crystal & space group & case & expt. & method & remark & result \\
\hline
As2 Ga3 In1 N2 & Pm, no. 6 & $\mathrm{Se_{As}}$ center (next to 3 Ga and 1 In), 1 in every 8 substituted & - & r²SCAN & - & a-axis lattice constant 6.081 angstrom; length of lattice vector b 3.678 angstrom; length of lattice vector c 6.397 angstrom; avg. dopant–NN distance (4 neighbors) 2.513 angstrom; change in cell volume per atom 0.751 % \\
CaSnO3 & R-3 & K substituting for Ca, 1 in 6 & - & r²SCAN & - & substitution energy E$_{sub}$ 5.68 eV \\
Ni1 Ti2 Zn5 & I4/mmm, no. 139 & (100) facet, 3.8 Å thick & - & HSE06 & - & magnetic moment per atom 0.41 μB/atom \\
Sc5AsSe5 & C2/m & - & - & r²SCAN & - & minimum interatomic distance 2.655 angstrom \\
O4 Si1 Zn2 & I$\bar{4}$2m, no. 121 & (100) facet, 4.7 Å thick & bulk O4 Si1 Zn2 (willemite, R-3): band gap 5.4 eV & HSE06 & - & computed minimum direct energy gap 4.543 eV \\
MgCuAs & - & (11-20) film, about 8 Å thick (on the ordered crystal's own axes), with Zn for the outermost Mg & - & PBEsol & doubtful: the gap is so narrow that the bands may be crossed or inverted & computed E$_{gap}$ 0.06 eV \\
LaAu2ZnAl2 & P-3m1 & (11-20) surface, 4.4 Å film & - & HSE06 & - & computed E$_{gap}$ 0.00 eV \\
Ba1 O1 & F$\bar{4}$3m, no. 216 & - & Ba1 O1 (Fm-3m): shear modulus 35.4 GPa; Ba1 O1 (rock salt, Fm-3m): Poisson's ratio 0.282 (280 K, adiabatic, Hill average of single-crystal constants, ultrasonic pulse) & r²SCAN & - & VRH shear modulus G 8.73 GPa; Young's modulus E in the Hill approximation 24.84 GPa; single-crystal elastic constant C11 57.64 GPa; single-crystal elastic constant C12 50.63 GPa; single-crystal elastic constant C44 15.82 GPa; ν (Hill average) 0.422 \\
W2MoVSe8 & Pmm2 & Nb substituting for W (site 2 of 2), 1 in 4 & - & rVV10 & - & mean density of states in a window of roughly ±0.4 eV centred on E$_F$ 0.535 states/eV per atom \\
Ni9 Sb2 Ta1 & P4/mmm, no. 123 & $\mathrm{Nb_{Ta}}$ center, 1 in every 4 substituted & - & r²SCAN & - & a-axis lattice constant 3.673 angstrom; length of lattice vector c 11.04 angstrom; avg. dopant–NN distance (12 neighbors) 2.565 angstrom; change in cell volume per atom 0.030 % \\
Au1 Pd3 Sn1 & C2/c, no. 15 & (001) facet, 6.9 Å thick & - & r²SCAN & - & nearest-neighbor distance averaged over all atoms 2.738 angstrom; film thickness measured between the outermost atomic centers 4.806 angstrom; minimum interatomic distance 2.692 angstrom \\
Sc3RhCu2 & - & (10-10) film, about 8 Å thick ({211} on the underlying cubic axes), with Ag for the outermost Cu & - & HSE06 & - & work function 3.48 eV \\